CuV$_{8}$O$_{20}$ (No. 38) by r²SCAN => shear modulus of elasticity 28 GPa, Young's modulus (Y) 72 GPa
Heusler Co$_{2}$MnGa (No. 225) by r²SCAN => shear modulus of elasticity 103 GPa, Young's modulus (Y) 261 GPa
CrPt$_{5}$Ge$_{6}$ (No. 11) by r²SCAN => shear modulus of elasticity 61 GPa, Young's modulus (Y) 159 GPa
Ca3FeO4 (Pmmm) by r²SCAN => shear modulus of elasticity 69 GPa, Young's modulus (Y) 173 GPa
CoPd$_{7}$Ga$_{4}$ (No. 6) by LDA => shear modulus of elasticity 61 GPa, Young's modulus (Y) 165 GPa
LiBi$_{2}$AsTe$_{2}$ (No. 164) by r2SCAN+rVV10 => shear modulus of elasticity 27 GPa, Young's modulus (Y) 68 GPa
LaO(OH) (P21/m) by r²SCAN => shear modulus of elasticity 39 GPa, Young's modulus (Y) 103 GPa
Ta$_{3}$Mo$_{12}$Co (No. 221) by r²SCAN => shear modulus of elasticity 100 GPa, Young's modulus (Y) 265 GPa
LiAlH4 (Pnc2) by r²SCAN => shear modulus of elasticity 34 GPa, Young's modulus (Y) 81 GPa
BaMo4Sb12 (Im-3) by r²SCAN => shear modulus of elasticity 39 GPa, Young's modulus (Y) 100 GPa
MoReC (No. 33) by r²SCAN => shear modulus of elasticity 115 GPa, Young's modulus (Y) 310 GPa
K$_{2}$Cu$_{4}$Fe$_{2}$S$_{5}$ (No. 139) by GGA-PBEsol => shear modulus of elasticity 33 GPa, Young's modulus (Y) 83 GPa
Co$_{3}$MnF$_{12}$ (No. 2) by r2SCAN+U => shear modulus of elasticity 35 GPa, Young's modulus (Y) 77 GPa
GdHBr (No. 166) by r2SCAN+rVV10 => shear modulus of elasticity 16 GPa, Young's modulus (Y) 40 GPa
SrCaAu$_{2}$As$_{2}$ (No. 164) by r²SCAN => shear modulus of elasticity 34 GPa, Young's modulus (Y) 88 GPa
V$_{12}$Cu$_{3}$Ga$_{5}$N$_{4}$ (No. 146) by r²SCAN => shear modulus of elasticity 139 GPa, Young's modulus (Y) 344 GPa
hexagonal Cr5Si3 (P63/mcm) by r²SCAN => shear modulus of elasticity 123 GPa, Young's modulus (Y) 293 GPa
ScTi$_{4}$Co$_{3}$Pd$_{12}$ (No. 99) by r²SCAN => shear modulus of elasticity 86 GPa, Young's modulus (Y) 222 GPa
Li$_{2}$Si$_{2}$O$_{5}$·10H$_{2}$O (No. 9) by r2SCAN+rVV10 => shear modulus of elasticity 13 GPa, Young's modulus (Y) 33 GPa
SrY$_{2}$O$_{4}$ (No. 62) by r²SCAN => shear modulus of elasticity 68 GPa, Young's modulus (Y) 173 GPa; vs measured: shear modulus 64 GPa (polycrystal, 99% dense, ultrasonic pulse-echo), Young's modulus 162 GPa (orthorhombic)
Mn2C (Pnnm) by r²SCAN => shear modulus of elasticity 81 GPa, Young's modulus (Y) 205 GPa
Ge$_{3}$N$_{4}$ (No. 74) by r²SCAN => shear modulus of elasticity 166 GPa, Young's modulus (Y) 405 GPa; vs measured: Ge3N4 (Fd-3m): shear modulus 188 GPa (laser ultrasonics)
Cu3FeO3 (Pca21) by r2SCAN+U => shear modulus of elasticity 14 GPa, Young's modulus (Y) 40 GPa
Cr$_{2}$Se$_{2}$S (No. 2) by r2SCAN+rVV10 => shear modulus of elasticity 50 GPa, Young's modulus (Y) 121 GPa